Calculated properties

Crystal & Space group & System & Functional & Remark & Result & observed \\
\hline
orthorhombic MoIr & Pnma, No. 62 & - & r2SCAN & - & volume 14.8 A^3/atom & MoIr (Pmma): volume = 14.64 Å³/atom (diffraction) \\
cubic Ba$_4$AsS$_3$ & Pm$\bar{3}$m, No. 221 & +3.6% biaxial strain in the (111) plane, other dimensions held & PBEsol & - & electronic DOS in a window of about ±0.2 eV centered on the Fermi energy 0.559 states/eV per atom; energy difference ΔE with respect to the unstrained lattice 22.91 meV atom⁻¹; ⟨σ$_∥$⟩ (tension positive) 2.961 GPa & - \\
tetragonal CS$_2$ & P4$_2$/mnm, No. 136 & at 1.5 GPa & rVV10 & - & volume 22.7 A^3/atom & - \\
Ta3Co3Cu4 & P3m1 & - & LDA & doubtful: it includes the strain energy of another functional's geometry & formation energy per atom 0.34 eV per atom & - \\
rhombohedral CdHg$_3$S$_4$ & R3m, No. 160 & +2.4% uniaxial strain along [1-100], other dimensions held & TPSS & - & calculated bandgap energy 0.00 eV & - \\
tetragonal CuGaSiTe$_4$ & I$\bar{4}$, No. 82 & - & MACE-MPA-0 (machine-learned potential) & without LO-TO splitting & highest phonon wavenumber at q = 0 (without LO–TO splitting) 329 1/cm & - \\
double perovskite UMgBa₂O₆ & - & +1% biaxial strain in the (111) plane & r²SCAN+SOC & - & volume 14.9 A^3/atom & - \\
trigonal RuI$_3$ & P$\bar{3}$1m, No. 162 & - & rVV10 & - & elastic stiffness coefficient c$_{13}$ 9.10 GPa; elastic stiffness coefficient c$_{33}$ 27.35 GPa; elastic stiffness coefficient c$_{44}$ 4.79 GPa; maximum site-projected spin moment 0.511 Bohr magnetons; Poisson's ratio ν$_H$ in the Hill approximation 0.307 & - \\
IrAuS4 & P2/m & - & HSE06 & - & calculated E$_g$ (direct) 1.594 eV; harmonic average of the effective mass of holes over crystal directions 0.590 m_e & - \\
tetragonal Sr$_2$ZrO$_2$Se$_2$ & I4/mmm, No. 139 & - & mBEEF & - & volume 21.0 A^3/atom & - \\
Rb4CuAgP2 & C2/m & C2/m order with 33% unlike pairs & LDA & doubtful: it includes the strain energy of another functional's geometry & energy per atom referenced to the C2/m-ordered phase with 100% unlike pairs 1.770 meV atom⁻¹ & - \\
hexagonal ScNiGa & P$\bar{6}$2m, No. 189 & +3% uniaxial strain along [1-100] & PBEsol & - & electronic DOS in a window of about ±0.2 eV centered on the Fermi energy 0.763 states/eV per atom; uniaxial stress (+ tensile, − compressive) 3.273 GPa & - \\
tetragonal Ta$_2$Co$_2$AlSb & I$\bar{4}$2d, No. 122 & - & DD-PBE0 & - & calculated bandgap energy 1.10 eV & - \\
FeB-type TiB & - & - & r2SCAN & - & Debye temperature (elastic) 986.9 K & Debye temperature = 662 K (calorimetric, traces of TiB2, low-temperature specific heat) \\
hexagonal Fe$_3$SiTe$_2$ & P6$_3$/mmc, No. 194 & - & rVV10 & - & wavenumber of the lowest-lying optical phonon at the Brillouin zone centre (negative if imaginary) 17.55 1/cm & - \\
TiWMoCo5 & Amm2 & - & PBEsol+DMFT & - & largest long-lived d-shell local moment in the paramagnetic state 0.341 Bohr magnetons; instantaneous d-shell moment (maximum over sites) 1.753 Bohr magnetons; quasiparticle mass renormalisation 1.456 & - \\
rhombohedral Zr$_3$S$_2$SeTe$_3$ & R3, No. 146 & - & HSE06+D3(BJ) & doubtful & calculated bandgap energy 0.25 eV & - \\
trigonal Mn$_4$Ga$_2$GeC & P$\bar{3}$m1, No. 164 & - & PBEsol & - & electronic DOS in a window of about ±0.2 eV centered on the Fermi energy 0.704 states/eV per atom; DOS spin polarization near E$_F$ -21.45 %; maximum site-projected spin moment 2.513 Bohr magnetons & - \\
trigonal Mo$_3$Co$_2$NiSi$_3$ & P3m1, No. 156 & - & PET-OMat-S (machine-learned potential) & - & VRH shear modulus G 40.18 GPa; Hill-averaged Young's modulus 112.1 GPa; elastic stiffness coefficient c$_{11}$ 212.5 GPa; elastic stiffness coefficient c$_{12}$ 157.8 GPa; elastic stiffness coefficient c$_{13}$ 155.8 GPa; elastic stiffness coefficient c$_{33}$ 252.1 GPa & - \\
tetragonal NaNbWO$_6$ & P$\bar{4}$2$_1$m, No. 113 & -0.5% biaxial strain in the (001) plane & PET-MAD-S 1.6 (machine-learned potential) & - & energy difference ΔE with respect to the unstrained lattice 0.492 meV atom⁻¹; ⟨σ$_∥$⟩ (tension positive) -1.282 GPa & - \\
tetragonal Ru$_4$Pd$_4$Ni & I4/mmm, No. 139 & +1% uniaxial strain along [001] & AM05 & - & calculated bandgap energy 0.00 eV & - \\
Sr4Ni3PdIn4 & Pm & +1% biaxial strain in the (010) plane & PBEsol & - & electronic DOS in a window of about ±0.4 eV centered on the Fermi energy 0.613 states/eV per atom; ⟨σ$_∥$⟩ (tension positive) 0.697 GPa & - \\
cubic Ag$_3$TlZrS$_4$ & P$\bar{4}$3m, No. 215 & +1% biaxial strain in the (001) plane & DD-PBE0 & - & calculated bandgap energy 3.05 eV & - \\
CdGeP$_2$ chalcopyrite & - & - & HSE06 & - & volume 22.5 A^3/atom & volume = 22.15 Å³/atom (diffraction) \\
tetragonal YOCl & P4/nmm & - & PBEsol+SOC & - & calculated E$_g$ (direct) 4.818 eV & - \\
monoclinic Cu$_4$AuIn & C2/m, No. 12 & - & MACE-MPA-0 (machine-learned potential) & - & VRH shear modulus G 32.87 GPa; Hill-averaged Young's modulus 89.98 GPa; Poisson's ratio ν$_H$ in the Hill approximation 0.369; longitudinal sound velocity v$_l$ (polycrystalline) 3.842 km/s; speed of sound (shear waves, polycrystal) 1.752 km/s; Debye temperature (elastic) 240.4 K & - \\
monoclinic TaNbGaC & Pm, No. 6 & - & LDA & doubtful: it includes the strain energy of another functional's geometry & formation energy per atom -0.61 eV per atom & - \\
monoclinic ZnNbVO$_6$ & Cm, No. 8 & -1% uniaxial strain along [100] & LDA & doubtful & conduction-band effective mass 2.77 m_e & - \\
triclinic C$_9$H$_4$Cl$_3$IO & P$\bar{1}$, No. 2 & - & r²SCAN+D3(BJ)-ATM & - & harmonic average of the effective mass of holes over crystal directions 2.484 m_e & - \\
tetragonal Ta$_8$Ru$_3$Cu & P4/mmm, No. 123 & - & r²SCAN+SOC & - & formation energy per atom -0.22 eV per atom & - \\
tetragonal MnCo$_2$Al$_3$ & I4/mmm, No. 139 & - & LDA & - & volume 11.3 A^3/atom & - \\
tetragonal SrVNiAs$_2$ & I$\bar{4}$m2, No. 119 & - & PBEsol & - & unit-cell edge length a 3.941 Å; lattice parameter c 12.21 Å; theoretical density 6.075 g/cm^3; mean nearest-neighbour (NN) spacing 2.567 Å & - \\